r2SCAN+rVV10 run on RhPoBr (space group C2/m) finished: calculated energy gap = 0.6 eV
HSEsol run on Ba2PtAl (space group R3m) finished: calculated energy gap = 0.0 eV
PBEsol run on Hf2Zr3C5 (space group C2/m) finished: calculated energy gap = 0.0 eV
HSE06 run on LaSbO4 (space group C2/c), (001) surface, 6.1 Å film finished: calculated energy gap = 3.8 eV
r2SCAN run on Zr2Ni2In (space group Cmmm), (100)-oriented surface, 7.8 Å film finished: calculated energy gap = 0.0 eV
PBEsol run on NbCoCuIn (space group F-43m), (110)-oriented surface, 10.8 Å film finished: calculated energy gap = 0.0 eV
r2SCAN run on LiCl2 (space group P-1), (100)-oriented surface, 7.0 Å film finished: calculated energy gap = 3.3 eV
HSE06 run on Ti3RhZn2 (space group P4mm) finished: calculated energy gap = 0.0 eV
MS2 run on K2YScTe8 (space group P422) finished: calculated energy gap = 0.2 eV
HISS run on SrCaCu2P2 (space group P-3m1), (11-20)-oriented surface, 4.0 Å film finished: calculated energy gap = 1.8 eV
HSE06 run on Rb2MgClBr3 (space group Immm) finished: calculated energy gap = 5.2 eV
HSE06 run on Na4SnSe4 (space group P-421c), (001)-oriented surface, 7.3 Å film finished: calculated energy gap = 2.6 eV [lab value: bulk Na4SnSe4 (tetragonal): band gap = 2.17 eV (single crystal)]
LDA run on BeZn2Se2Te (space group P3m1) finished: calculated energy gap = 1.1 eV
WC run on ordered Mo0.25W0.75Rh2 (space group Cm) finished: calculated energy gap = 0.0 eV
HSEsol run on SrMgZn2F8 (space group Cmmm), (010)-oriented surface, 10.6 Å film finished: calculated energy gap = 6.5 eV
HISS run on Co5Pd3 (space group P3m1), (11-20)-oriented surface, 6.5 Å film finished: calculated energy gap = 0.0 eV
HSE06 run on SrZnOTe (space group Cmc21), (100) surface, 10.6 Å film finished: calculated energy gap = 2.9 eV
rVV10 run on TeBiCl (space group Cmc21) finished: calculated energy gap = 1.0 eV [lab value: TeBiCl (P63mc): band gap = 0.77 eV (an absorption edge that doping may raise slightly, at 5 K, by infrared transmission, on thin flakes)]
HISS run on CoRu3Ni3 (space group Imm2) finished: calculated energy gap = 0.0 eV
r2SCAN run on SeO2 (space group P41212) finished: calculated energy gap = 2.9 eV
HSE06 run on PdZrSb2 (space group P4/nmm), (100)-oriented surface, 6.3 Å film finished: calculated energy gap = 0.0 eV
HISS run on YFe2Ge2 (space group I4/mmm), (100) surface, 5.9 Å film finished: calculated energy gap = 0.0 eV [lab value: bulk YFe2Ge2 (I4/mmm): band gap = 0 eV (a metal, no gap)]
r2SCAN run on LaIrIn2 (space group Cmcm), (001) surface, 4.1 Å film finished: calculated energy gap = 0.0 eV
r2SCAN+rVV10 run on niobium monoxide, thin (110)-oriented layer, about 10 Å thick, with Sb for the outermost Nb finished: calculated energy gap = 0.0 eV